Calculated properties

Within DFT (PBEsol), GaSbO₄ (gallium antimonate) (Pnc2, orthorhombic) (remark: doubtful) is found to have an ε(0) of 14.
Within optB88-vdW, Co₅NiCu₄ (P3m1, trigonal) is found to have a net magnetization of 0.8 μB/atom.
CoPt2Ni3Si6 (P4mm) (-0.5% uniaxial strain along [110]) was studied in r2SCAN meta-GGA, where its mean density of states in a window of roughly ±0.4 eV centred on E_F equals 0.251 states/eV per atom, its ΔE vs. the undeformed cell equals 0.302 meV atom⁻¹ and its tension-positive uniaxial stress equals -1.447 GPa.
Within HSE06 hybrid DFT, TiIrGe (P6̄m2, hexagonal) is found to have a mean atomic volume of 15 Å³/atom.
Within PET-OMAD-S (machine-learned potential), 21H-silicon carbide (-1.5% biaxial strain parallel to (0001)) is found to have a mean atomic volume of 10 Å³/atom. In the lab, unstrained SiC (R3m) shows a volume of 10.33 Å³/atom (diffraction).
C₂₀H₁₇N₃O₃ (P1, triclinic) (pressure: 0.5 GPa) was studied in DFT-LDA (remark: doubtful), where its m_h* (harmonic average over directions) equals 8.413 m₀.
Within MACE-MPA-0 (machine-learned potential), CrCo₂ (Pnma, orthorhombic) is found to have a lowest optical-branch frequency at the BZ center (negative for an imaginary mode) of 120.4 cm^-1.
Within r2SCAN+rVV10, TaB₂ (tantalum diboride) (P6/mmm, hexagonal) (in the CrB₂ lattice) is found to have a mean density of states in a window of roughly ±0.2 eV centred on E_F of 0.235 states/eV per atom, a mean Fermi velocity ⟨v_F⟩ of 11.20 10⁵ m/s, a G_VRH of 344.1 GPa, a Young's modulus E in the Hill approximation of 857.4 GPa, a C11 of 987.5 GPa and a C12 of 289.7 GPa.